Computed values

According to r²SCAN+rVV10, Ir3In3B (P-62m) has a K_0 of 181 GPa.
According to r²SCAN+U, LiCuMgCrO4 (P2/m) has a K_0 of 155 GPa.
According to r2SCAN, Ca3Sc2Si3O12 (Ia-3d) has a K_0 of 144 GPa.
At the r2SCAN level, Ta2NbO8 (P-1) shows a K_0 of 191 GPa.
At the r2SCAN level, Hf3Si (I-4) shows a K_0 of 130 GPa.
At the r2SCAN level, luzonite (Cu3AsS4) shows a K_0 of 82 GPa.
At the r2SCAN level, Cr6PdGa4 (P4/mmm) shows a K_0 of 96 GPa.
At the r2SCAN level, Mn3Ir25 (R3) shows a K_0 of 332 GPa.
As measured, Si3N4 (P63/m) has a bulk modulus of 270 GPa (equation of state). At the r2SCAN level, Si3N4 (Pmn21) shows a K_0 of 191 GPa.
As measured, V3O5 (P2/c) has a bulk modulus of 269 GPa (single crystal, isothermal, linear PV fit, diamond anvil cell XRD). According to r²SCAN+U, V3O5 (P-1) has a K_0 of 211 GPa.
According to r2SCAN, SrTcO3 (Pnma) has a K_0 of 187 GPa.
According to r2SCAN, MnFeAl2 (I4/mmm) has a K_0 of 119 GPa.
At the r2SCAN level, Ni6Ga3SiAs2 (Pmn21) shows a K_0 of 149 GPa.
At the r2SCAN level, BaCu (P63/mmc) shows a K_0 of 18 GPa.
At the r2SCAN level, SmScRu2Si2 (Pmn21) shows a K_0 of 140 GPa.
According to r2SCAN, MnB3 (P-6m2) has a K_0 of 239 GPa.